Simulation summary

DFT (PBE) run on cubic potassium hexafluorosilicate in Fm-3m, -0.8% [001] uniaxial strain finished: strain energy = 0.177 meV atom⁻¹, σ_uniaxial (tensile > 0) = -0.187 GPa
GW (G0W0 from PBE) run on wurtzite ZnO in P63mc finished: calculated minimum direct energy gap = 2.038 eV; vs observed: band gap = 3.37 eV (powder, 10 K, photoluminescence)
MACE-MPA-0 (machine-learned potential) run on trigonal MgCdZn4O6 in P3m1, +0.5% [1-100] uniaxial strain finished: cell volume per atom = 13 A^3/atom
DFT (PBE) run on kagome LuMn6Sn6 in P6/mmm, +2% biaxial strain in the (0001) plane finished: magnetization M = 1.0 μB/atom